Calculated properties

Sr2Fe2As2N [C2/m] was studied in PET-OMat-S (machine-learned potential), where its atomic volume equals 18.8 Å³ per atom. WC-type tantalum carbide was studied in PBEsol, where its atomic volume equals 11.3 Å³ per atom. Measurements on TaC (Fm-3m) find a volume of 11.04 Å³/atom (diffraction). Within PET-MAD-S 1.6 (machine-learned potential), Pd2Te [P6_3/mmc, #194] is found to have an atomic volume of 19.7 Å³ per atom. Within SevenNet-l3i5 (machine-learned potential), HfMn2Co2Zn [Imm2] (1 + 1 superlattice) (remark: not the ground state) is found to have an atomic volume of 13.0 Å³ per atom. Within HSE06, CeSnO4 [R-3m, #166] ((1+1) SL) is found to have an atomic volume of 12.0 Å³ per atom. Within Tersoff (force field), Si [P43212] is found to have an atomic volume of 19.1 Å³ per atom. In experiments on Si (Fd-3m), the volume is 20.02 Å³/atom (300 K, diffraction). CoNiIr4Si4 [P-3m1, #164] ((2+2) SL) was studied in r2SCAN+rVV10, where its atomic volume equals 13.2 Å³ per atom. Within PET-OMAD-S (machine-learned potential), MgAgP [P4/nmm, #129] is found to have an atomic volume of 17.3 Å³ per atom. Na2Cu2BrClI2 [P3m1, #156] ((2+2) SL) was studied in PET-OMat-S (machine-learned potential), where its atomic volume equals 30.6 Å³ per atom. TaRh2Ni [Amm2] was studied in PBEsol, where its atomic volume equals 13.5 Å³ per atom. Within PBEsol, NiSnBiSb [Pm, #6] ((1+1) SL) is found to have an atomic volume of 28.7 Å³ per atom. Cu2Ni2InSb [Imm2] (1 + 1 superlattice) was studied in vdW-DF-cx, where its atomic volume equals 14.6 Å³ per atom.